With SevenNet-l3i5 (machine-learned potential), we obtain for orthorhombic Pd5NiGe3 (Amm2) (-0.8% biaxial strain parallel to (001)) an average volume per atom of 14.9 A^3/atom. Calculations on tetragonal ordered W0.5Mo0.5O3 (P4cc) (at 5 GPa) with HSE06@PBE yield a calculated Eg of 2.56 eV. Calculations on a two-dimensional crystal of ordered InGa0.5Al0.5Se3 (biaxially strained in plane by +1.5%) with revPBE+D3(BJ) yield an electron effective mass m* of 0.33 m_0. With AM05, we obtain for tetragonal cesium lead triiodide (I4/mcm) (uniaxial strain ε = +2.4% along [100]) an electron effective mass m* of 0.18 m_0. Calculations on monoclinic SiCO4 (C2) (at 5 GPa) with PBEsol yield a longest O bond length in the first coordination shell of 1.613 angstrom and a (V − V0)/V0 of -14.29 %. With PBE, we obtain for monoclinic Sn6As3I2Cl (C2/m) a calculated Eg of 0.00 eV. With PBEsol, we obtain for indium(III) phosphide a calculated smallest direct gap of 0.568 eV. Experimentally, it has a band gap of 1.35 eV (sphalerite, at Γ). Calculations on HfSSe (R3m) with PET-OMat-S (machine-learned potential) (remark: doubtful: it includes the strain energy of another functional's geometry) yield a formation energy from the elements of -1.25 eV/atom. With PBE+D3, we obtain for rhombohedral Sb2Se2Te (R-3m) (+3% biaxial strain parallel to (0001)) an E_strained − E_unstrained of 12.35 meV/atom and a ⟨σ∥⟩ (tension positive) of 2.119 GPa. With PBEsol, we obtain for rhombohedral Mg2LaTaO6 (R-3) (+1% biaxial strain parallel to (0001)) a unit cell dimension a of 5.622 angstrom, a cell length c of 14.18 angstrom, a mass density of 5.961 g/cm³, an average nearest-neighbor distance of 2.052 angstrom, a minimum first-shell distance around La of 2.409 angstrom and a longest La bond length in the first coordination shell of 2.409 angstrom. Calculations on GeSi2N4 (P21/m) (-1.6% biaxial strain in the (001) plane) with PBE yield a hole eff. mass (directional harmonic avg.) of 1.302 m_0 and a ⟨σ∥⟩ (tension positive) of -6.855 GPa. Calculations on HgI (P63mc) with r2SCAN+D3(BJ) yield a calculated Eg of 0.00 eV. In experiments on HgI (I4/mmm), the band gap is 2.37 eV (at 300 K, by optical absorption, on a single crystal). Calculations on triclinic Mg2Cd2ZnHgTe6 (P1) (C2 chemical order, 50% hetero-pairs) with r²SCAN yield an average volume per atom of 33.6 A^3/atom. With PBEsol, we obtain for orthorhombic Li2VSe2 (Fmm2) (+2% biaxial strain parallel to (001)) a calculated Eg of 0.00 eV. With r²SCAN, we obtain for rhombohedral ordered In0.5Ga0.5Sb0.5As0.5 (R3m) (remark: doubtful) a formation energy from the elements of -0.24 eV/atom. With PET-OMat-S (machine-learned potential), we obtain for cubic Ca2FeCoO6 (Fm-3m) a bulk modulus B0 of 132 GPa. Calculations on cubic cesium bromide (Pm-3m) (with the lattice vectors of TlBr) with r²SCAN yield a C44 of 29.66 GPa, an isotropic Poisson ratio (VRH) of 0.299, a longitudinal sound velocity vl (polycrystalline) of 3.671 km s⁻¹, a polycrystalline transverse sound velocity of 1.966 km s⁻¹ and a θD from elastic constants of 206.1 K. When unstrained CsBr (CsCl structure, Pm-3m) is measured, the transverse speed of sound is 1.393 km/s (polycrystal, derived from elastic constants and density, VRH average). When unstrained CsBr (CsCl type, Pm-3m) is measured, the longitudinal speed of sound is 2.491 km/s (single crystal, 286 K, Hill average of single-crystal constants, ultrasonic pulse) and the Debye temperature is 118 K (298 K, diffraction, X-ray Debye-Waller factors). When unstrained CsBr (cubic, Pm-3m) is measured, the Poisson's ratio is 0.26 (polycrystal, 293 K). Calculations on rhombohedral Ti3W3Ru7 (R3m) with BLYP yield a near-Fermi-level density of states (DOS, window half-width ≈ 0.4 eV) of 1.190 states/eV per atom. Calculations on Zr2SSe3 (P3m1) with r²SCAN (remark: doubtful: it includes the strain energy of another functional's geometry) yield a formation energy from the elements of -1.63 eV/atom. With vdW-DF-cx, we obtain for a two-dimensional crystal of ordered BaSn0.5Ge0.5Se2 (with the lattice vectors of Ba2SnGeS4) (remark: doubtful) an E_vac − E_CBM of 2.34 eV. Calculations on hexagonal Ir3Ga (P63/mmc) with PBEsol (remark: doubtful: it includes the strain energy of another functional's geometry) yield a formation energy from the elements of -0.02 eV/atom. With PBE, we obtain for monoclinic Hf2Ti3TaN6 (Cm) a near-Fermi-level density of states (DOS, window half-width ≈ 0.4 eV) of 0.371 states/eV per atom. With r²SCAN, we obtain for orthorhombic cobalt monoboride (Pnma) (at 5 GPa) (remark: doubtful) a near-Fermi-level density of states (DOS, window half-width ≈ 0.2 eV) of 0.168 states/eV per atom. Calculations on orthorhombic ordered Cd0.5Zn0.5S0.5Se0.5 (Pmc21) (uniaxial strain ε = -1.2% along [010]) with PBEsol yield an average volume per atom of 23.4 A^3/atom. With PW91, we obtain for orthorhombic Na4AgCl5 (Immm) an average volume per atom of 22.7 A^3/atom. Calculations on tetragonal CaVS3 (P4mm) with SevenNet-0 (machine-learned potential) (remark: doubtful: it relaxed to a cell whose proportions differ from the given one's by over 8%) yield a formation energy from the elements of -1.17 eV/atom. Calculations on trigonal PbCd5SeTe5 (P3m1) with PBE yield a unit cell dimension a of 4.639 angstrom, a cell length c of 23.76 angstrom, a mass density of 5.573 g/cm³ and an average nearest-neighbor distance of 2.846 angstrom. With PBEsol, we obtain for CrVBi2 (P-3m1) an average volume per atom of 21.7 A^3/atom. With PET-OMAD-S (machine-learned potential), we obtain for tetragonal Sr2ScNbO6 (P4/mmm) an average volume per atom of 13.1 A^3/atom. Calculations on rhombohedral HfNbO4 (R-3m) (uniaxial strain ε = +2.4% along [0001]) with r²SCAN yield a near-Fermi-level density of states (DOS, window half-width ≈ 0.2 eV) of 0.892 states/eV per atom, an E_strained − E_unstrained of 2.499 meV/atom and an applied uniaxial stress (σ > 0 for tension) of 4.152 GPa. Calculations on gallium-II (I-43d) (-1% biaxial strain parallel to (111)) with r²SCAN yield a unit cell dimension a of 5.960 angstrom, a mass density of 6.563 g/cm³, an average nearest-neighbor distance of 2.771 angstrom, a minimum first-shell distance around Ga of 2.771 angstrom and a strain perpendicular to the (111) plane of 1.057 %. In experiments on unstrained Ga (face-centred orthorhombic, Cmce), the density is 5.91 g/cm³ (293 K). With r²SCAN, we obtain for KNaI2 (R-3m) (+3% biaxial strain in the (0001) plane) an average volume per atom of 40.0 A^3/atom.